Computed values

At the DFT-LDA level, ordered HgS<sub>0.5</sub>Se<sub>0.5</sub> (P6<sub>3</sub>mc) shows a volume of 26.9 Å³ per atom.
At the MACE-MPA-0 (machine-learned potential) level, PdPtS<sub>2</sub> (P2/m) shows a volume of 19.2 Å³ per atom.
At the r2SCAN meta-GGA level, WMoSO<sub>3</sub> (Amm2) shows a volume of 12.7 Å³ per atom.
According to MACE-MPA-0+D3(BJ) (machine-learned potential), SbInSeTe<sub>2</sub> (R3m) has a volume of 29.0 Å³ per atom.
At the PET-OMAD-S (machine-learned potential) level, HfZr<sub>2</sub>N<sub>3</sub> (I4/mmm) shows a volume of 11.6 Å³ per atom.
At the GGA-PBEsol level, CaMg3Te8 (R-3) shows a volume of 29.9 Å³ per atom.
According to PET-OMAD-S (machine-learned potential), ordered Hf<sub>0.5</sub>Ti<sub>0.5</sub>N (P-6m2) has a volume of 10.3 Å³ per atom.
At the GGA-PBEsol level, 2H-copper(I) gallium oxide (P6<sub>3</sub>/mmc) shows a volume of 10.9 Å³ per atom. Measurements on CuGaO2 (R-3m) find a volume of 11.32 Å³/atom (diffraction).
According to SevenNet-l3i5 (machine-learned potential), Fe (Fm-3m) has a volume of 10.7 Å³ per atom. When Fe (Fm-3m) is measured, the volume is 11.58 Å³/atom (diffraction).
At the r2SCAN meta-GGA level, rocksalt scandium monophosphide shows a volume of 18.9 Å³ per atom. As measured, it has a volume of 18.74 Å³/atom (diffraction).
At the MACE-MPA-0 (machine-learned potential) level, PbSrHf<sub>2</sub>O<sub>6</sub> (P4/mmm) shows a volume of 14.3 Å³ per atom.
According to PBE+U, LuBiV<sub>2</sub>O<sub>8</sub> (I-4) has a volume of 12.6 Å³ per atom.
At the r2SCAN meta-GGA level, Au<sub>9</sub>HgSn<sub>2</sub> (C2) shows a volume of 18.8 Å³ per atom.
At the vdW-DF level, zirconium disulphide (P6<sub>3</sub>/mmc) shows a volume of 24.6 Å³ per atom.
At the r2SCAN meta-GGA level, Mn4CoNi3Al4Si4 (P-43m) shows a volume of 11.0 Å³ per atom.
According to PET-OMat-S (machine-learned potential), Cs2PtH6 (Fm-3m) has a volume of 20.5 Å³ per atom.